Calculated properties

Q: What does GFN1-xTB (tight binding) give for W4S3Se5 (Pm) (ε_biax = +0.8% in the (001) plane) (remark: doubtful: it relaxed to a cell whose proportions differ from the given one's by over 8%)?
A: The volume is 18.3 Å³/atom.

Q: What does HSE06 give for In3P2Sb (I4/mmm) (P = 2 GPa)?
A: The volume is 22.6 Å³/atom.

Q: What does SevenNet-0 (machine-learned potential) give for CSi5 (R32) (ε_biax = -1% in the (0001) plane)?
A: The volume is 16.3 Å³/atom.

Q: What does HSE06 give for Ta3Ni4 (I4/mmm)?
A: The volume is 13.6 Å³/atom.

Task: estimate the r²SCAN+rVV10 result for PtGe4 (P3_121).
Answer: volume 17.8 Å³/atom

Q: What does PBEsol+D4 give for CmS2 (P21/m) (+0.8% uniaxial strain along [001])?
A: The volume is 19.0 Å³/atom.

Q: What does HSE06 give for AgLaPbS2Se (Cmcm)?
A: The volume is 26.1 Å³/atom.

Task: estimate the r2SCAN result for CuZrGe (P4/nmm).
Answer: volume 16.3 Å³/atom

Task: estimate the r2SCAN result for Rb5CuAs2 (R-3m).
Answer: volume 34.7 Å³/atom

Task: estimate the r²SCAN+D3(BJ) result for SrBi2O4 (C2/m).
Answer: volume 17.9 Å³/atom

Task: estimate the PET-OMat-S (machine-learned potential) result for In2Co2Pd3 (C2/m).
Answer: volume 15.6 Å³/atom

Q: What does r2SCAN give for VO (P4/nmm)?
A: The volume is 8.8 Å³/atom.
As measured, VO (Fm-3m) has a volume of 8.74 Å³/atom (diffraction).

Q: What does MACE-MPA-0 (machine-learned potential) give for Ni6Rh3V2Ta (C2/m) (ε_biax = +3% in the (100) plane)?
A: The volume is 13.2 Å³/atom.

Task: estimate the PET-OMat-S+D3(BJ) (machine-learned potential) result for C2Br6Se (P2_1/m) (P = 3 GPa).
Answer: volume 24.8 Å³/atom

Q: What does r2SCAN give for HfZrSi2C4 (P3m1)?
A: The volume is 13.2 Å³/atom.

Q: What does LDA give for La2GeI2 (R-3m)?
A: The volume is 35.5 Å³/atom.
Measurements on La2GeI2 (R-3m) find a volume of 37.51 Å³/atom (diffraction).

Q: What does r2SCAN give for VSe (Cmcm)?
A: The volume is 18.5 Å³/atom.
Experimentally, VSe (P63/mmc) has a volume of 16.59 Å³/atom (diffraction).

Q: What does rev-vdW-DF2 give for P (Pa-3) (P = 3 GPa)?
A: The volume is 14.2 Å³/atom.
When P (Cmce) at ambient pressure is measured, the volume is 19.03 Å³/atom (293 K, diffraction).

Task: estimate the MACE-MPA-0 (machine-learned potential) result for Pt2Ta2GeSi (Pmc2_1).
Answer: volume 15.5 Å³/atom

Task: estimate the r2SCAN result for GaInAg2Y4 (R-3m).
Answer: volume 24.4 Å³/atom

Q: What does SevenNet-0 (machine-learned potential) give for Cd2EuP2 (P-3m1)?
A: The volume is 23.6 Å³/atom.

Q: What does MACE-MPA-0 (machine-learned potential) give for Ag2SmGe2 (I4/mmm) (ε_biax = +2% in the (001) plane)?
A: The volume is 20.8 Å³/atom.

Q: What does PBEsol give for Ga2ZnY (P4/nmm)?
A: The volume is 19.0 Å³/atom.

Task: estimate the r²SCAN+rVV10 result for Rh6Ru2Cr (C2/m) (ε_biax = +1.2% in the (001) plane).
Answer: volume 13.5 Å³/atom

Q: What does MS2 give for PbCo5 (Cmmm) (remark: doubtful)?
A: The volume is 12.9 Å³/atom.

Q: What does optPBE-vdW give for Pt2ZrVS8 (P3m1)?
A: The volume is 20.5 Å³/atom.

Task: estimate the PBEsol result for Au2U (P6/mmm) (remark: not the ground state).
Answer: volume 19.4 Å³/atom
Experimentally, it has a volume of 20.31 Å³/atom (diffraction).

Task: estimate the r²SCAN+D3(BJ)-ATM+SOC result for C5H5BrIN (P2_1/m).
Answer: volume 14.6 Å³/atom

Q: What does PBEsol give for Cd3Zn3SeTe5 (P2/m)?
A: The volume is 24.0 Å³/atom.

Q: What does WC give for InAu2Pd (P3m1) (under uniaxial strain of -2.25% in the [11-20] direction)?
A: The volume is 17.8 Å³/atom.

Q: What does PBEsol give for InTa8 (I4/mmm)?
A: The volume is 18.0 Å³/atom.

Task: estimate the PET-MAD-S 1.6 (machine-learned potential) result for AgPt (R-3m).
Answer: volume 16.1 Å³/atom